| Compound | Symmetry | System | Functional | Remark | Result | experiment |
|---|---|---|---|---|---|---|
| monoclinic GaAl<sub>2</sub>N<sub>3</sub> | Cc | - | DFT-r2SCAN | - | avg. distance from Al to its 4 NNs 1.889 Å | - |
| Sc2As | P-62m | neutral As vacancy (site 1 of 2), 27-atom cell, Sc-rich | PET-OMat-S (machine-learned potential) | - | defect formation energy 0.8 eV | - |
| NiGe | P4/nmm | Cu substituting for Ni, 1 in 16 | DFT-r2SCAN | - | average DOS within approximately ±0.4 eV of the Fermi level 0.357 states/eV per atom | - |
| orthorhombic Cd<sub>3</sub>Zn<sub>2</sub>S<sub>3</sub>Se<sub>2</sub>(100) surface | Imm2 | 4.0 Å film | DFT-HSE06 | - | calculated minimum direct band gap 2.926 eV | - |
| monoclinic V<sub>5</sub>Al<sub>2</sub>(001) surface | C2/m | 19.9 Å film | DFT-HSE06 | - | work function φ 3.5 eV | - |
| hexagonal Mo<sub>3</sub>VS<sub>6</sub>Se<sub>2</sub> | P-6m2 | H<sub>i</sub>[0], 36-atom cell, from the pure elements | r²SCAN+rVV10 | - | defect formation energy 0.0 eV | - |
| trigonal LiYCu<sub>2</sub>P<sub>2</sub> | P-3m1 | - | DFT-PBEsol | - | formation energy -0.9 eV atom⁻¹ | - |
| cubic molybdenum(IV) selenide (MoSe<sub>2</sub>) | Pa-3 | - | DFT-HSE06 | - | calculated E<sub>gap</sub> 0.0 eV | MoSe2 (2H, P63/mmc): band gap = 1.16 eV (single crystal, 300 K, FTIR transmission) |
| Ta5Si3 | Fmmm | Pt substituting for Si (10-fold site), 1 in 12 | HSE03 | - | average DOS within approximately ±0.4 eV of the Fermi level 0.274 states/eV per atom | - |
| rhombohedral ordered CdS<sub>0.2</sub>Te<sub>0.8</sub>(11-20) surface | R3m | 6.8 Å film | DFT-r2SCAN | - | conduction band minimum below the vacuum level 3.7 eV | - |
| V4WSn | Cmmm | - | DFT-r2SCAN | - | mass per unit volume 9.342 g/cc; mean nearest-neighbour distance 2.585 Å; lattice parameter a 4.406 Å; unit-cell parameter b 12.48 Å; unit-cell edge length c 3.273 Å; avg. distance from V to its 8 NNs 2.685 Å | - |
| monoclinic Pb<sub>4</sub>Sn<sub>3</sub>Se<sub>2</sub>Te<sub>5</sub> | Cm | In<sub>Pb</sub> (site 4 of 4), 1 in 12 | DFT-PBEsol | - | calculated highest occupied to lowest unoccupied eigenvalue gap 0.000 eV | - |
| t-hafnium dioxide(100) surface | - | 5.3 Å film | optB88-vdW | - | conduction band minimum below the vacuum level 2.5 eV | HfO2 (phase not stated): electron affinity = 2.5 eV |
| orthorhombic PtAu<sub>3</sub>(110) surface | Pmmm | 11.6 Å film | TM | - | average DOS within approximately ±0.2 eV of the Fermi level 0.393 states/eV per atom | - |
| Fe<sub>2</sub>Al | - | (0001) slab, about 10 Å thick ({111} on the underlying cubic axes), with Co for the outermost Fe | WC | - | work function φ 3.8 eV | - |
| monoclinic Ru<sub>3</sub>CoNi<sub>2</sub>(010) surface | Cm | 7.8 Å film | DFT-PBEsol | - | net spin moment 0.3 μ_B/atom | - |
| tetragonal Y<sub>4</sub>N<sub>3</sub>(100) surface | I4/mmm | 7.3 Å film | SOGGA | - | work function φ 2.3 eV | - |
| tetragonal YHf<sub>2</sub>Rh<sub>3</sub>(110) surface | P4/mmm | 9.1 Å film | DFT-HSE06 | - | calculated E<sub>gap</sub> 0.0 eV | - |
| monoclinic ordered HfS<sub>1.5</sub>Se<sub>0.5</sub> | P2<sub>1</sub>/m | two-dimensional crystal, 3 layers | DFT (LDA) | - | conduction band minimum below the vacuum level 5.4 eV | - |
| rhombohedral copper aluminium diselenide (CuAlSe<sub>2</sub>) | R3m | (11-20) facet, 11.9 Å film | rMS-RPBEl | doubtful: it includes the strain energy of another functional's geometry | specific surface energy 0.1 J/m² | - |
| trigonal ZrSn<sub>3</sub>S<sub>6</sub>Se<sub>2</sub> | P3m1 | - | r²SCAN+D3(BJ) | - | lattice parameter a 3.698 Å; unit-cell edge length c 24.11 Å | - |
| monoclinic Sb<sub>3</sub>Te<sub>2</sub>Se<sub>2</sub> | C2/m | S<sub>Te</sub>, 25% S | mTASK | - | average DOS within approximately ±0.4 eV of the Fermi level 0.285 states/eV per atom | - |
| hexagonal TiCoSi | P-62m | Ni<sub>Co</sub>, 1 in 9 | DFT-PBEsol | - | average DOS within approximately ±0.4 eV of the Fermi level 0.714 states/eV per atom | - |
| Pt2B | P63/mmc | Ru substituting for Pt, 1 in 16 | SOGGA11 | - | average DOS within approximately ±0.4 eV of the Fermi level 0.503 states/eV per atom | - |
| triclinic HgGaAlS<sub>3</sub>Se | P1 | Tl<sub>Hg</sub>, 1 in 5 | DFT-PBEsol | doubtful: the moment doesn't fit the electron count, so bands are partly filled on this k-mesh | net μ<sub>spin</sub> per cell 0.861 μ_B; largest local magnetic moment (spin contribution) 0.165 μ_B | - |
| Gd3CuO6 | P-1 | (110) surface, 8.8 Å film | HISS | doubtful: the cells may differ in a second way, such as a distortion that only some of them made, so their differences needn't come from the stated change | calculated E<sub>gap</sub> 2.4 eV | - |
| cubic RhPdNiAl | F-43m | - | DFT (LDA) | - | average DOS within approximately ±0.2 eV of the Fermi level 1.290 states/eV per atom; average electron speed at the Fermi level 1.474 10⁵ m/s; spin polarization near the Fermi level -48.42 %; largest local magnetic moment (spin contribution) 0.434 μ_B | - |
| Ge13Si3 | Cm | Mn substituting for Si (site 2 of 3), 1 in 12 | PET-OMat-S (machine-learned potential) | - | energy of substitution 1.7 eV | - |
| Hf3NbO | R-3m | - | SevenNet-l3i5 (machine-learned potential) | - | volume 17 Å³ per atom | - |
| Ru5GeSi4 | P4/mmm | (110) surface, 4.1 Å film | N12 | - | average DOS within approximately ±0.2 eV of the Fermi level 0.746 states/eV per atom | - |
| orthorhombic CdZn<sub>2</sub>STe<sub>2</sub>(010) surface | Imm2 | 12.8 Å film | DFT-HSE06 | - | ionisation energy 5.6 eV | - |
| orthorhombic TlGeI<sub>3</sub>(010) surface | Pnma | 4.3 Å film | sX-LDA | - | conduction band minimum below the vacuum level 3.3 eV | - |